hexagonal Co2Fe (P-6m2), -2.4% equibiaxial strain in (0001)
functional: PET-OMat-S (machine-learned potential)
volume: 9.7 Å3/atom

high quartz (O2Si), 5 GPa
functional: PET-MAD-S 1.6 (machine-learned potential)
volume: 13.2 Å3/atom
experiment: O2Si (P6222) at ambient pressure: volume = 13.23 Å³/atom (diffraction)

MgO (Fm-3m)
functional: DFT-PBE
volume: 9.6 Å3/atom
experiment: volume = 9.35 Å³/atom (300 K, diffraction)

trigonal Co6Ga2GeMn3 (P-3m1)
functional: MACE-MPA-0 (machine-learned potential)
volume: 11.8 Å3/atom